GGA-PBEsol predicts that Mg3CdO4 (space group P-43m) has a longitudinal speed of sound in a polycrystal of 6.439 km/s, a transverse speed of sound in a polycrystal of 3.042 km/s and an elastic Debye temperature of 434.6 K. GGA-PBEsol predicts that cubic SrTiO₃ has a longitudinal speed of sound in a polycrystal of 8.156 km/s, a transverse speed of sound in a polycrystal of 4.766 km/s and an elastic Debye temperature of 690.1 K. As measured, SrTiO3 (Pm-3m) has a longitudinal speed of sound of 8.029 km/s (perovskite, cubic, 298 K, Hill average of single-crystal constants, ultrasonic pulse), a transverse speed of sound of 4.778 km/s (perovskite, 298 K, Hill average of single-crystal elastic constants, ultrasonic pulse) and a Debye temperature of 515 K (from heat capacity below 9 K, on a single crystal). GGA-PBEsol gives Al₃GaP₄ (space group P-43m) a longitudinal speed of sound in a polycrystal of 7.319 km/s, a transverse speed of sound in a polycrystal of 4.120 km/s and an elastic Debye temperature of 499.5 K. SevenNet-0 (machine-learned potential) gives rock-salt AlN a longitudinal speed of sound in a polycrystal of 10.77 km/s, a transverse speed of sound in a polycrystal of 6.085 km/s and an elastic Debye temperature of 991.7 K. When AlN (P63mc) is measured, the Debye temperature is 1150 K (298 K). When AlN (wurtzite, P63mc) is measured, the longitudinal speed of sound is 10127 m/s and the transverse speed of sound is 6333 m/s.